First-principles data

- Ga₄PAs₂Sb in P4̄m2: DFT-HSE06 calculated bandgap 1.13 eV
- hafnium germanate(100) slab in P4̄2₁m, 6.9 Å thick film: DFT-HSE06 calculated bandgap 5.02 eV
- Mg2CdHg5S8 in I-42m: rev-vdW-DF2 calculated bandgap 0.36 eV
- titanium ditelluride in P6₃mc: DFT-r2SCAN calculated bandgap 0.00 eV; vs experimental value: TiTe2 (P-3m1): band gap = 0 eV (metallic, no gap)
- RhPdZnGa in P4mm, (110) surface, 6.4 Å film: HSE12 calculated bandgap 0.00 eV
- indium aluminum nitride (InAl₄N₅) in I4̄, (100)-oriented surface, 14.2 Å thick film: DFT-HSE06 calculated bandgap 2.02 eV; vs experimental value: Al0.8In0.2N (alloy, P63mc): band gap = 4.24 eV (film, along c, 300 K, spectroscopic ellipsometry)
- TiSe, (11-20) film, about 8 Å thick, with Te for the outermost Se: HISS calculated bandgap 0.00 eV
- sodium aluminum scandium telluride (Na₂AlScTe₄) in P2/m: DFT-r2SCAN calculated bandgap 0.25 eV
- SnMgGe₂O₆(001) slab in C2/c, 5.4 Å thick film: DFT (LDA) calculated bandgap 3.44 eV
- La₂Mg₂Sb₂N in I4/mmm: DFT-HSE06 calculated bandgap 0.00 eV
- hafnium antimonide (Hf₂Sb) in I4/mmm, (001)-oriented surface, 4.7 Å thick film: HSEsol calculated bandgap 0.00 eV
- GaCoMo₄Se₅S₃ in Cm: DFT-HSE06 (remark: doubtful: the cells may differ in a second way, such as a distortion that only some of them made, so their differences needn't come from the stated change) calculated bandgap 1.40 eV
- PdZrAs2 in P4/nmm, (100) surface, 7.7 Å film: DFT-HSE06 calculated bandgap 0.00 eV
- cobalt platinum oxide (CoPt₂O₆), (10-10) film, thickness t ≈ 13 Å (ordered-cell indices), Se substitution at the outermost O sites: DFT-HSE06 calculated bandgap 0.00 eV
- Mg₅Pt₃ intermetallic in I4/mcm: HSE12s calculated bandgap 0.00 eV
- NbRh in P21/m, (010) surface, 13.6 Å film: DFT-HSE06 calculated bandgap 0.00 eV; vs experimental value: bulk NbRh (L1_0, P4/mmm): band gap = 0 eV (a metal, no gap)
- iron niobium oxide (Fe₂Nb₂O₇) in C2/m, (010)-oriented surface, 8.1 Å thick film: HSEsol calculated bandgap 2.72 eV
- PtGe2, (110) film, about 11 Å thick, with Ni for the outermost Pt: DFT-HSE06 calculated bandgap 0.00 eV
- MoNiSrBaO₆ in F4̄3m: DFT-HSE06 calculated bandgap 3.03 eV
- Hf3S5Te in P31m, sheet, 1 layer: HSE12 calculated bandgap 1.86 eV
- IrAl₃ intermetallic in Pnma: DFT-PBEsol calculated bandgap 0.00 eV
- francium rubidium lutetium fluoride (Fr₂RbLuF₆) in Fm3̄m, (110)-oriented surface, 10.2 Å thick film: DFT-HSE06 calculated bandgap 6.84 eV
- Cd4HgSeTe4 in Cm, (010) surface, 4.5 Å film: DFT-HSE06 calculated bandgap 2.56 eV
- Ga₂CuAsSe₂(010) slab in Cmc2₁, 10.3 Å thick film: SG4 calculated bandgap 0.83 eV
- WNbS₂Te₂ in Cm, sheet, number of layers: 1: HSEsol calculated bandgap 0.00 eV
- strontium ruthenium silicide (SrRuSi₃) in I4mm, (100)-oriented surface, 4.2 Å thick film: DFT-HSE06 calculated bandgap 0.00 eV
- Cs2Tl3Cl5 in C2/m, (100) surface, 13.3 Å film: HISS calculated bandgap 4.31 eV
- HfSi₂C₃ in Imm2: DFT-HSE06 calculated bandgap 1.22 eV
- Hf₅Ru₄Co intermetallic in P4/mmm, (110)-oriented surface, 4.5 Å thick film: DFT-r2SCAN calculated bandgap 0.00 eV
- Co₂Pt₂Cu₃ intermetallic in C2/m: DFT-r2SCAN calculated bandgap 0.00 eV
- InCuSiSe₄ in C2: OFR2 calculated bandgap 1.17 eV
- samarium cesium selenide (SmCsSe₂) in R3̄m: PBEsol+U calculated bandgap 0.00 eV